compound	symmetry	system	theory	remark	result	measured
γ-lead tetragermanate	-	V_O⁰ (site 5 of 5), 28-atom cell	LDA	-	calculated largest gap near EF 2.336 eV; calculated energy separation between the highest filled and lowest empty states 2.336 eV	-
Ga₄In₂P₅Sb	Cm, monoclinic	-	r2SCAN0	doubtful: the k-mesh, or the interpolation on it, may be too coarse	calculated largest gap near EF 2.278 eV	-
trigonal lithium niobate	-	Ag_Li, 1 in 8	mBEEF	-	calculated largest gap near EF 2.747 eV; calculated energy separation between the highest filled and lowest empty states 2.747 eV	undoped LiNbO3 (R3c): band gap = 3.95 eV (optical absorption)
MgC₂ (magnesium acetylide)	P4₂/mnm, tetragonal	In_Mg, 1 in 16	PBEsol	doubtful: the cell's symmetry or starting geometry may have kept it from a lower structure	calculated largest gap near EF 2.282 eV; calculated energy separation between the highest filled and lowest empty states 0.000 eV	-
Rb2CoSe2	Ibam	Fe substituting for Co, 1 in 6	r2SCAN+rVV10	not the ground state; doubtful	calculated largest gap near EF 0.506 eV	-
ordered Mg₀.₅Zn₀.₅Se₀.₅Te₀.₅	R3m, rhombohedral	Se_Te⁰, 28-atom cell	evGW0@r2SCAN	-	calculated largest gap near EF 1.965 eV; calculated energy separation between the highest filled and lowest empty states 1.965 eV	-
SnZrS₃Se	Imm2, orthorhombic	V_Se⁰, 24-atom cell	HSE06	-	calculated largest gap near EF 0.615 eV; calculated energy separation between the highest filled and lowest empty states 0.000 eV	-
NiLaO₆At	P312, trigonal	Fᵢ⁰, 27-atom cell	LC-ωPBE	doubtful	calculated largest gap near EF 5.784 eV	-
Al₄GaIn₂P₇	Cm, monoclinic	-	LDA	-	calculated largest gap near EF 1.400 eV; calculated energy separation between the highest filled and lowest empty states 1.400 eV	-
Sn3Ge4Si5	Pm	neutral Ge-on-Si antisite (site 3 of 5), 24-atom cell	revM06	-	calculated largest gap near EF 1.693 eV; calculated energy separation between the highest filled and lowest empty states 1.693 eV	-
ordered In₀.₂₅Ga₀.₅Al₀.₂₅As	Pmm2, orthorhombic	Si_Ga (site 1 of 2), 1 in 8	r2SCAN	-	calculated largest gap near EF 0.830 eV; calculated energy separation between the highest filled and lowest empty states 0.000 eV	-
SnPbS₂	R3m, rhombohedral	-	EV93	-	calculated largest gap near EF 0.751 eV; calculated energy separation between the highest filled and lowest empty states 0.751 eV	SnPbS2 (Pnma): optical gap = 1.05 eV
ordered In₀.₈₇₅Ga₀.₁₂₅P₀.₂₅As₀.₇₅	Pmm2, orthorhombic	-	HSE06	-	calculated largest gap near EF 0.627 eV; calculated energy separation between the highest filled and lowest empty states 0.627 eV	-
MgZn4O5	Immm	Cd substituting for Zn (site 1 of 2), 1 in 20	GW (G₀W₀@HSE06)	-	calculated largest gap near EF 3.553 eV; calculated energy separation between the highest filled and lowest empty states 3.553 eV	Zn0.8Mg0.2O (alloy, wurtzite, P63mc): optical gap = 3.75 eV (film, 300 K, nominal composition, Mg fraction 0.1725 by EDX, Tauc plot of absorption)
Bi2WO6	Aea2	-	HSE06	-	calculated largest gap near EF 3.551 eV; calculated energy separation between the highest filled and lowest empty states 3.551 eV	-
ordered MoS₁.₅Te₀.₅	Pmm2, orthorhombic	Fe_Mo (site 4 of 4), 1 in 8	SCAN0	doubtful: the moment doesn't fit the electron count, so bands are partly filled on this k-mesh	calculated largest gap near EF 0.289 eV; calculated energy separation between the highest filled and lowest empty states 0.000 eV; total spin moment per cell 2.5 Bohr magnetons; largest single-site spin moment (m_max) 3.400 Bohr magnetons	-